First-principles data

We ran GGA-PBEsol on Ag2TeI4 (I4/m) (-1.6% biaxial strain in the (100) plane) and found that its average volume per atom is 34 A^3/atom.

When copper(I) chromite (Cmcm) (at 3 GPa) is calculated with GGA-PBEsol, the average volume per atom is 10 A^3/atom. In experiments on CuCrO2 (R-3m) at ambient pressure, the volume is 10.91 Å³/atom (diffraction).

When Mg4Hg2Se4TeS (Cm) is calculated with r²SCAN, the average volume per atom is 28 A^3/atom.

When Nb8Ni3Ru (C2/m) (-1% biaxial strain in the (001) plane) is calculated with PET-OMAD-S (machine-learned potential), the average volume per atom is 15 A^3/atom.

We ran TPSS on post-perovskite magnesium metagermanate (-1% biaxial strain in the (100) plane) and found that its average volume per atom is 9 A^3/atom. In the lab, unstrained MgGeO3 (C2/c) shows a volume of 10.88 Å³/atom (293 K, diffraction).

When LaPt2ZnAg (F222) is calculated with HSE, the average volume per atom is 20 A^3/atom.

When CaZnGa (P63/mmc) is calculated with HSEsol, the average volume per atom is 21 A^3/atom.

When ZnCrF6 (R-3) is calculated with GAM, the average volume per atom is 13 A^3/atom.

We ran r2SCAN+rVV10 on Pd2PtAl3 (P4/mmm) and found that its average volume per atom is 14 A^3/atom.

We ran r²SCAN on V2TiSiC4 (P3m1) (+0.75% uniaxial strain along [0001]) and found that its average volume per atom is 12 A^3/atom.

We ran mBEEF on Cs2K2Mg4SbAs3 (I4mm) (-0.75% biaxial strain in the (001) plane) and found that its average volume per atom is 31 A^3/atom.

We ran PBEsol+D3(BJ) on KMg4SbBi2 (P4/mmm) (+1.6% uniaxial strain along [001]) and found that its average volume per atom is 29 A^3/atom.

When Ca3NSb (P63/mmc) is calculated with r2SCAN+D4+SOC, the average volume per atom is 24 A^3/atom. Measurements on Ca3NSb (Pm-3m) find a volume of 22.87 Å³/atom (diffraction).

When Nb8AsP7 (Cmm2) (-0.8% biaxial strain in the (010) plane) is calculated with HSE12s, the average volume per atom is 16 A^3/atom.

We ran GGA-PBEsol on K2Li2PtO4 (C2/m) (+0.5% uniaxial strain along [001]) and found that its average volume per atom is 12 A^3/atom.

When CrGeSTe (R-3m) is calculated with r²SCAN (remark: doubtful: it relaxed to a cell whose proportions differ from the given one's by over 8%), the average volume per atom is 22 A^3/atom.

When ScSn (Cmcm) is calculated with GGA-PBEsol, the average volume per atom is 23 A^3/atom.

When Li2MgC2O6 (R-3m) is calculated with HSE, the average volume per atom is 10 A^3/atom.

When InB3N3As (R3m) is calculated with optB88-vdW, the average volume per atom is 11 A^3/atom.

When ordered Hg0.6Zn0.4Te (I-4m2) (+1.2% uniaxial strain along [001]) is calculated with DFT-LDA, the average volume per atom is 31 A^3/atom.

We ran GGA-PBEsol on CsKAuBi (Ama2) and found that its average volume per atom is 39 A^3/atom.

When ordered In0.75Ga0.25Sb (R-3m) is calculated with HISS, the average volume per atom is 27 A^3/atom.

We ran GAM on BaSrAgBi (F-43m) (at 2 GPa) and found that its average volume per atom is 36 A^3/atom.

When orthorhombic tridymite (silicon(IV) oxide) (C2221) (-1% biaxial strain in the (100) plane) is calculated with r²SCAN, the average volume per atom is 15 A^3/atom. In experiments on unstrained SiO2 (C2221), the volume is 15.08 Å³/atom (diffraction).